Computed values

DFT (PBEsol) run on Ba₃O₆W (C2/m) finished: volume = 16.6 Å³ per atom
SevenNet-0 (machine-learned potential) run on Mg₃STe₃Zn (Pmm2) finished: transverse speed of sound in a polycrystal = 1.920 km/s, elastic Debye temperature = 206.8 K
DFT (PBEsol) run on AlLuS₆Y₂ (R3), on the lattice of Y2ScAlS6 finished: static dielectric constant = 16.2
r2SCAN+D3(BJ) run on Ag₂CaSe₄ (I4₁/a) finished: volume = 23.9 Å³ per atom
HSE06 hybrid DFT run on HgK₂Se₄Si (I4̄2m), -2.4% uniaxial strain along [001] finished: theoretical smallest direct gap = 2.928 eV
r2SCAN meta-GGA run on GaIn₃Sb₄ (P4̄m2) finished: volume = 33.6 Å³ per atom
vdW-DF-cx run on FMgSe (C2/m) finished: lowest optical phonon at the zone centre (negative if imaginary) = 90.41 cm⁻¹
DFT-LDA run on alpha-GeTe (R3m) finished: volume = 26.1 Å³ per atom; vs observed: GeTe (Fm-3m): volume 26.81 Å³/atom (diffraction)
WC run on Ba₃NbS₉SrTa (P3m1) (remark: doubtful: it includes the strain energy of another functional's geometry) finished: formation energy = -1.57 eV per atom
DFT (PBEsol) run on GaHg₂LiTe₄ (I4̄2m) finished: volume = 31.8 Å³ per atom
r2SCAN+D3(BJ) run on ScBi3Se6 (R3m) finished: electron effective mass = 0.20 electron masses
r2SCAN meta-GGA run on D022 Al₃Nb (I4/mmm) finished: density of states within about 0.4 eV of the Fermi level = 0.160 states/eV per atom
vdW-DF3-opt1 run on Ga₃InS₂Te₂ (P3m1) finished: volume = 26.7 Å³ per atom
r2SCAN meta-GGA run on L11 CuPt, at 6 GPa finished: density of states within about 0.2 eV of the Fermi level = 0.381 states/eV per atom, mean Fermi velocity = 8.144 10⁵ m/s
PET-OMat-S (machine-learned potential) run on InHgBi2As2 (Pm) (remark: without LO-TO splitting) finished: highest zone-center phonon = 150 cm⁻¹
r2SCAN+rVV10 run on Cu2Sb-type MnAlGe (P4/nmm), at 20 GPa finished: volume = 13.0 Å³ per atom; vs observed: MnAlGe (P4/nmm) at ambient pressure: volume 15.15 Å³/atom (diffraction)
r2SCAN+rVV10 run on Ag₂Co₃Ni₃ (P3m1) finished: volume = 12.2 Å³ per atom
PET-OMat-S (machine-learned potential) run on TiNiAl2 (Cmcm) (remark: without LO-TO splitting) finished: highest zone-center phonon = 398 cm⁻¹
HSE06 hybrid DFT run on Cl₄Li₂Mg (Cmmm) finished: volume = 19.7 Å³ per atom
r2SCAN meta-GGA run on MgPb3Sn2Se6 (P3m1), +5.4% shear strain between [11-20] and [1-100] finished: lowest optical phonon at the zone centre (negative if imaginary) = 24.49 cm⁻¹
GFN1-xTB (tight binding) run on AsIn₆P₅ (Pmm2) finished: lowest optical phonon at the zone centre (negative if imaginary) = 35.07 cm⁻¹
HSE12s run on Cd₅SSe₅Zn (R3), +0.5% biaxial strain in the (0001) plane (remark: without LO-TO splitting) finished: highest zone-center phonon = 269 cm⁻¹
mBEEF run on AsCsKMg₂Sb (Imm2) finished: electron effective mass = 0.20 electron masses
WC run on BaRuAs (P4/nmm) (remark: doubtful: it relaxed to a cell whose proportions differ from the given one's by over 8%) finished: volume = 26.5 Å³ per atom